Simulation summary

Q: What does MACE-MPA-0+D3(BJ) (machine-learned potential) give for InAlPSb [R3m] (-1% uniaxial strain along [11-20]) (remark: without LO-TO splitting)?
A: The highest Γ-point phonon frequency is 429 1/cm.

Task: estimate the PET-MAD-S 1.6 (machine-learned potential) result for zinc-blende InP [F-43m] (remark: without LO-TO splitting).
Answer: highest Γ-point phonon frequency 292 1/cm
When it is measured, the highest zone-centre phonon is 302 cm⁻¹ (zinc blende, confocal micro-Raman).

Task: estimate the r2SCAN+D3(BJ) result for lanthanum yttrium aluminum oxide (LaYAl2O6) [R32] (remark: without LO-TO splitting).
Answer: highest Γ-point phonon frequency 778 1/cm

Task: estimate the PET-OMat-S (machine-learned potential) result for CdZnSSe [P3m1] (-2.4% uniaxial strain along [0001]) (remark: without LO-TO splitting).
Answer: highest Γ-point phonon frequency 271 1/cm

Q: What does LDA give for chalcopyrite lithium gallium telluride (remark: without LO-TO splitting)?
A: The highest Γ-point phonon frequency is 344 1/cm.
In the lab, LiGaTe2 (I-42d) shows a highest zone-centre phonon of 340 cm⁻¹ (Raman and infrared spectra).

Task: estimate the PBEsol result for hexagonal lanthana (+0.75% uniaxial strain along [1-100]) (remark: without LO-TO splitting).
Answer: highest Γ-point phonon frequency 439 1/cm
Measurements on unstrained La2O3 (P-3m1) find a highest zone-centre phonon of 408 cm⁻¹ (single crystal, Raman spectroscopy).

Q: What does SevenNet-l3i5 (machine-learned potential) give for Pb3GeO5 [I4/mcm] (remark: without LO-TO splitting)?
A: The highest Γ-point phonon frequency is 699 1/cm.

Task: estimate the PET-OMat-S (machine-learned potential) result for intermetallic Ni4InGaAl2 [Pmmm] (remark: without LO-TO splitting).
Answer: highest Γ-point phonon frequency 339 1/cm

Q: What does PBE give for In4Al4P4Sb3As [R3m] (remark: without LO-TO splitting)?
A: The highest Γ-point phonon frequency is 405 1/cm.

Task: estimate the EAM (force field) result for intermetallic Mo4Ag [Fmmm] (remark: without LO-TO splitting).
Answer: highest Γ-point phonon frequency 275 1/cm

Task: estimate the r2SCAN result for TiSiC2 [P3m1] (-1% biaxial strain in the (0001) plane) (remark: without LO-TO splitting).
Answer: highest Γ-point phonon frequency 850 1/cm

Q: What does PBEsol give for Ga5PAs3Sb [R3m] (on the lattice of In5PAs3Sb) (remark: without LO-TO splitting)?
A: The highest Γ-point phonon frequency is 257 1/cm.

Task: estimate the CHGNet 0.3.0 (machine-learned potential) result for Ti3CN2 [P-3m1] (remark: without LO-TO splitting).
Answer: highest Γ-point phonon frequency 564 1/cm

Task: estimate the LDA result for lanthanum scandium aluminum oxide (La2ScAlO6) [P4/mmm] (remark: without LO-TO splitting).
Answer: highest Γ-point phonon frequency 778 1/cm

Q: What does GFN1-xTB (tight binding) give for 3R graphite (carbon) (+2% biaxial strain in the (0001) plane, other dimensions held) (remark: without LO-TO splitting)?
A: The highest Γ-point phonon frequency is 1376 1/cm.
Experiment gives unstrained C (diamond, Fd-3m) a highest zone-centre phonon of 1332 cm⁻¹ (single crystal, Raman).

Q: What does PBE give for sphalerite-type cadmium telluride (+2% biaxial strain in the (111) plane, other dimensions held) (remark: without LO-TO splitting)?
A: The highest Γ-point phonon frequency is 124 1/cm.
Experimentally, unstrained CdTe (F-43m) has a highest zone-centre phonon of 141 cm⁻¹ (Raman scattering).

Task: estimate the PET-OMAD-S (machine-learned potential) result for Ga8P5N2Sb [R3m] (remark: without LO-TO splitting).
Answer: highest Γ-point phonon frequency 595 1/cm

Q: What does PBE give for hexagonal cesium magnesium chloride [P6_3/mmc] (+0.75% uniaxial strain along [0001]) (remark: without LO-TO splitting)?
A: The highest Γ-point phonon frequency is 357 1/cm.

Task: estimate the r2SCAN result for potassium hexafluorogermanate [P-3m1] (on the lattice of K2IrF6) (remark: without LO-TO splitting).
Answer: highest Γ-point phonon frequency 602 1/cm
As measured, unstrained K2GeF6 (P-3m1) has a highest zone-centre phonon of 630 cm⁻¹ (powder, Raman).

Task: estimate the PET-OMat-S+D3(BJ) (machine-learned potential) result for a free-standing 2D crystal of gallium selenide (on the lattice of GaS) (remark: without LO-TO splitting).
Answer: highest Γ-point phonon frequency 321 1/cm

Task: estimate the MACE-MPA-0 (machine-learned potential) result for Ta2HfNbCo6Al2 [P3m1] (remark: without LO-TO splitting).
Answer: highest Γ-point phonon frequency 407 1/cm

Task: estimate the PBEsol result for calcium fluoride [Fm-3m] (+3% uniaxial strain along [001]) (remark: without LO-TO splitting).
Answer: highest Γ-point phonon frequency 322 1/cm
In experiments on unstrained CaF2 (fluorite, Fm-3m), the highest zone-centre phonon is 320 cm⁻¹ (Raman spectroscopy).

Task: estimate the PBE result for aluminum molybdenum oxide (Al2MoO6) [P4_2/mnm] (remark: without LO-TO splitting).
Answer: highest Γ-point phonon frequency 829 1/cm

Task: estimate the MACE-MPA-0+D3(BJ) (machine-learned potential) result for SnGe4SiN8 [Pm] (remark: without LO-TO splitting).
Answer: highest Γ-point phonon frequency 878 1/cm